DFT results

[PET-MAD-S 1.6 (machine-learned potential)] orthorhombic Cd3 Se4 Zn1 (Cmmm): minimum optical phonon frequency ω_min at the Γ point (imaginary modes negative) = -66.89 cm⁻¹
[PET-OMat-S (machine-learned potential)] wurtzite aluminum antimonide, uniaxial strain ∥ [0001]: -2.25%, transverse dimensions constant: minimum optical phonon frequency ω_min at the Γ point (imaginary modes negative) = 44.76 cm⁻¹
[revPBE] tetragonal Al1 Ta1 (P4/mmm), +2% [001] uniaxial strain: minimum optical phonon frequency ω_min at the Γ point (imaginary modes negative) = 200.6 cm⁻¹
[DFT (PBE)] tetragonal Cu2 Mg1 Se2 (P-4m2): minimum optical phonon frequency ω_min at the Γ point (imaginary modes negative) = 43.66 cm⁻¹
[PET-OMat-S (machine-learned potential)] orthorhombic O6 Pb2 Sc1 Ta1 (Amm2), +1% isotropic strain within the (001) plane: minimum optical phonon frequency ω_min at the Γ point (imaginary modes negative) = 39.02 cm⁻¹
[PET-MAD-S 1.6 (machine-learned potential)] Cl2 O1 Ru1, 2D sheet, -1% equibiaxial in-plane strain: minimum optical phonon frequency ω_min at the Γ point (imaginary modes negative) = 134.6 cm⁻¹
[MACE-MPA-0 (machine-learned potential)] InGaN2 (P3m1), -1.5% uniaxial strain along [11-20]: minimum optical phonon frequency ω_min at the Γ point (imaginary modes negative) = 99.88 cm⁻¹
[vdW-DF-C09] cubic aluminum nitride (F-43m), -1% isotropic strain within the (111) plane: minimum optical phonon frequency ω_min at the Γ point (imaginary modes negative) = 663.8 cm⁻¹
[DFT (PBE)] monoclinic Cd1 Mg2 O4 Zn1 (Pm): minimum optical phonon frequency ω_min at the Γ point (imaginary modes negative) = 78.07 cm⁻¹
[SevenNet-0 (machine-learned potential)] CuAu-ordered InGaSb2: minimum optical phonon frequency ω_min at the Γ point (imaginary modes negative) = 54.91 cm⁻¹
[DFT (PBE)] 4H-silicon carbide: minimum optical phonon frequency ω_min at the Γ point (imaginary modes negative) = 190.5 cm⁻¹, average electronic part of the relative permittivity = 7.123, n_∞ (orientational average) = 2.669, birefringence (n_e − n_o) = 0.056; vs experiment: electronic permittivity = 6.78 (4-layer polytype, along c, fit to measured refractive indices), refractive index = 2.712 (4H); SiC (4-layer polytype, P63mc): size of the birefringence = 0.0543 (doped, at 584 nm, interference fringes in a prism)
[DFT (PBE)] tetragonal Au1 Co1 Fe2 (P4/mmm): minimum optical phonon frequency ω_min at the Γ point (imaginary modes negative) = 120.1 cm⁻¹